{"formula": "Ag3AlGa2S6", "sg": "P31m", "case": "P31m order with 33% unlike pairs", "xc": "rSCAN", "remark": "doubtful: it includes the strain energy of another functional's geometry", "formation energy [eV per atom]": -0.63}
{"formula": "TiCrIrZn", "sg": "F-43m, No. 216", "case": "-3% uniaxial strain along [001], other dimensions held", "xc": "WC", "orbital moment of the most magnetic element [μB]": 0.043}
{"formula": "Cs3RbK2Sb2", "sg": "P3m1, No. 156", "xc": "PBEsol+D3(BJ)", "calculated band gap [eV]": 0.23}
{"formula": "PbSnO3", "sg": "R-3, No. 148", "xc": "DD-RSH-CAM", "calculated band gap [eV]": 4.66, "expt.": "PbSnO3 (Fd-3m): band gap = 2.8 eV (powder, UV-vis diffuse reflectance)"}
{"formula": "NaAg2AlF6", "sg": "Fm-3m", "case": "at 1.5 GPa", "xc": "DFT (LDA)", "electron effective mass [electron masses]": 0.44}
{"formula": "V2MoTe6", "sg": "P-6m2, No. 187", "xc": "rev-vdW-DF2", "largest spin moment on one atom [μB]": 0.891}
{"formula": "Li2SnF6", "sg": "P321, No. 150", "case": "+2% biaxial strain in the (10-10) plane, other dimensions held", "xc": "hybrid DFT (HSE06)", "electron effective mass [electron masses]": 0.75}
{"formula": "V3WSi2C6", "sg": "P3m1, No. 156", "xc": "DFT (PBEsol)", "volume [Å³ per atom]": 11.2}